Computed values

PBE predicts that monoclinic Ba$_{2}$BiTaO$_{6}$ has a volume of 16.1 Å³/atom.

MACE-MPA-0 (machine-learned potential) predicts that KZnInH6 (space group P-6m2) has a volume of 15.9 Å³/atom.

LDA predicts that Sn$_{2}$Ge$_{2}$Se$_{3}$Te (space group P4/mmm) has a volume of 24.7 Å³/atom.

PBE+U gives Mn$_{3}$AlB$_{6}$O$_{15}$ (space group R3) a volume of 11.6 Å³/atom.

BLYP gives simple cubic As a volume of 22.9 Å³/atom. Measurements on As (R-3m) find a volume of 21.33 Å³/atom (78 K, diffraction).

PET-MAD-S 1.6 (machine-learned potential) predicts that Hf2CN (space group P4/mmm) has a volume of 12.1 Å³/atom.

PET-OMAD-S (machine-learned potential) predicts that SbAlNP (space group P3m1) has a volume of 19.0 Å³/atom.

PBEsol gives SbPbS$_{2}$ (space group P6$_{3}$/mmc) a volume of 26.4 Å³/atom.

PBEsol gives KRuO4 (space group I41/a) (+4.5% biaxial strain in the (110) plane) a volume of 17.6 Å³/atom. As measured, unstrained KRuO4 (I41/a) has a volume of 17.03 Å³/atom (diffraction).

PBE predicts that CuBO$_{2}$ (space group I$\bar{4}$2d) has a volume of 8.3 Å³/atom.

PBE predicts that CsRbFe$_{4}$As$_{4}$ (cesium rubidium iron arsenide) (space group Cmmm) has a volume of 21.5 Å³/atom.

PET-OMat-S+D3(BJ) (machine-learned potential) gives W2S3Se (space group P3m1) (at 1.5 GPa) a volume of 17.7 Å³/atom.

PBE gives CdHgSe$_{2}$ (cadmium mercury selenide) (space group P3m1) a volume of 30.4 Å³/atom.

MACE-MPA-0 (machine-learned potential) predicts that LiNbO$_{3}$ (lithium niobium oxide) (space group C2/m) has a volume of 12.7 Å³/atom. Experiment gives LiNbO3 (R3c) a volume of 10.62 Å³/atom (293 K, diffraction).

PBE+D3(BJ) predicts that tungsten molybdenum rhenium sulfide (WMo₂ReS₈) (space group P3m1, #156) has a volume of 17.2 Å³/atom.

PBEsol predicts that PbGeO4 (space group Cmmm) has a volume of 11.7 Å³/atom.

vdW-DF-C09 gives TiO$_{2}$-II (-0.5% [001] uniaxial strain) a volume of 10.2 Å³/atom. In the lab, unstrained TiO2 (P42/mnm) shows a volume of 10.41 Å³/atom (diffraction).

PBEsol gives Li4Na2HgPb (space group P4/mmm) (+1.6% biaxial strain in the (001) plane) a volume of 21.1 Å³/atom.

WC gives GeSiO4 (space group I-4) (-3% biaxial strain in the (001) plane) a volume of 14.1 Å³/atom.

PBEsol gives GeBiSbSe$_{4}$ (space group I$\bar{4}$m2) (at p = 2 GPa) a volume of 25.4 Å³/atom.

MACE-MPA-0 (machine-learned potential) gives Ga2PAs (space group Cm) (+1.6% uniaxial strain along [001]) a volume of 22.4 Å³/atom.

r²SCAN gives Sr$_{2}$Ca$_{2}$As$_{2}$O (space group Cmm2) ((100) biaxial strain, ε = -1%) a volume of 24.8 Å³/atom.

PET-OMAD-S (machine-learned potential) predicts that rutile SnO$_{2}$ (at p = 6 GPa) has a volume of 11.8 Å³/atom. As measured, SnO2 (P42/mnm) at ambient pressure has a volume of 11.91 Å³/atom (diffraction).

PBEsol gives Ruddlesden–Popper KLaTiO$_{4}$ a volume of 14.0 Å³/atom. When it is measured, the volume is 14.20 Å³/atom (298 K, diffraction).